{"formula": "(11-20)-oriented trigonal Ca1 Sn2 Te3 surface", "sg": "No. 164", "case": "film thickness 4.5 Å", "xc": "HSE06", "theoretical lowest direct bandgap [eV]": 2.355}
{"formula": "trigonal As2 K3 Na2 Rb1", "sg": "No. 156", "xc": "HISS", "theoretical lowest direct bandgap [eV]": 0.940}
{"formula": "orthorhombic Cd1 Hg2 Se1 Te2", "sg": "No. 36", "xc": "HISS+SOC", "theoretical lowest direct bandgap [eV]": 0.498}
{"formula": "monoclinic Al1 Cu1 S1 Te1", "sg": "No. 9", "xc": "PBEsol", "theoretical lowest direct bandgap [eV]": 1.309}
{"formula": "(100)-oriented orthorhombic Al4 As3 Ga1 P2 surface", "sg": "No. 44", "case": "film thickness 7.9 Å", "xc": "HSE06", "theoretical lowest direct bandgap [eV]": 2.383}
{"formula": "(100)-oriented monoclinic Ga5 In1 N6 surface", "sg": "No. 5", "case": "film thickness 4.9 Å", "xc": "HSE06", "theoretical lowest direct bandgap [eV]": 2.359}
{"formula": "HfSnPtSe6", "sg": "Cm", "xc": "HSEsol", "theoretical lowest direct bandgap [eV]": 1.727}
{"formula": "trigonal Ge1 O6 Sr1 Te1", "sg": "No. 149", "xc": "HSE12s", "theoretical lowest direct bandgap [eV]": 5.780}
{"formula": "ZrTiO4", "sg": "P-421m", "case": "(100) surface, 11.8 Å film", "xc": "HSE06", "theoretical lowest direct bandgap [eV]": 4.262, "expt.": "bulk ZrTiO4 (alloy, Pbcn): band gap 3.65 eV (diffuse reflectance at room temperature)"}
{"formula": "orthorhombic Li1 O1 Rb1", "sg": "No. 62", "xc": "WC", "theoretical lowest direct bandgap [eV]": 2.516}
{"formula": "monoclinic Mo1 S7 Se3 W4", "sg": "No. 8", "case": "freestanding sheet, 1-layer slab", "xc": "LDA", "theoretical lowest direct bandgap [eV]": 1.718}
{"formula": "Rb2MgZn2Se4", "sg": "C2/m", "xc": "HISS", "theoretical lowest direct bandgap [eV]": 3.355}
{"formula": "(100)-oriented tetragonal Al1 Ga1 Se4 Sr1 surface", "sg": "No. 125", "case": "film thickness 15.3 Å", "xc": "HSE06", "theoretical lowest direct bandgap [eV]": 3.084}
{"formula": "(100)-oriented orthorhombic Fr1 H5 Rb4 surface", "sg": "No. 71", "case": "film thickness 4.2 Å", "xc": "HSE06", "theoretical lowest direct bandgap [eV]": 3.295}
{"formula": "monoclinic Sb2 Sc2 Se3 Te3", "sg": "No. 8", "case": "freestanding sheet, 1-layer slab", "xc": "r²SCAN+D3(BJ)", "theoretical lowest direct bandgap [eV]": 1.005}
{"formula": "(001)-oriented Gd2S3-type yttrium sesquioxide surface", "sg": "No. 62", "case": "film thickness 19.2 Å", "xc": "WC", "theoretical lowest direct bandgap [eV]": 2.919, "expt.": "bulk Y2O3 (Ia-3): band gap 5.6 eV (approximate)"}
{"formula": "rhombohedral Cl4 Cu1 Li3", "sg": "No. 160", "xc": "HISS", "theoretical lowest direct bandgap [eV]": 4.404, "hole conductivity effective mass (directional harmonic mean) [mₑ]": 1.541}
{"formula": "(100)-oriented tetragonal Cd1 Hg2 S3 surface", "sg": "No. 119", "case": "film thickness 8.3 Å", "xc": "HSE06", "theoretical lowest direct bandgap [eV]": 1.774}
{"formula": "rhombohedral hafnium(IV) sulfide", "sg": "No. 166", "case": "freestanding sheet, 2L", "xc": "HSE12", "theoretical lowest direct bandgap [eV]": 3.303, "hole conductivity effective mass (directional harmonic mean) [mₑ]": 0.260}
{"formula": "monoclinic S2 Sb1", "sg": "No. 12", "case": "freestanding sheet, 1-layer slab", "xc": "LDA", "theoretical lowest direct bandgap [eV]": 1.883}
{"formula": "(10-11)-oriented trigonal Ir1 O6 Ru2 surface", "sg": "No. 164", "case": "film thickness 11.2 Å", "xc": "HSE06", "remark": "doubtful", "theoretical lowest direct bandgap [eV]": 0.603}
{"formula": "(110)-oriented orthorhombic C1 Ge1 Si2 surface", "sg": "No. 42", "case": "film thickness 13.0 Å", "xc": "LDA", "theoretical lowest direct bandgap [eV]": 0.337}
{"formula": "SiTe", "sg": "Cmc21", "case": "sheet, 3 layers", "xc": "r²SCAN+D3(BJ)", "theoretical lowest direct bandgap [eV]": 0.752}
{"formula": "SrBi2O6", "sg": "P63/mcm", "case": "(10-11) surface, 8.8 Å film", "xc": "rev-vdW-DF2", "theoretical lowest direct bandgap [eV]": 0.945}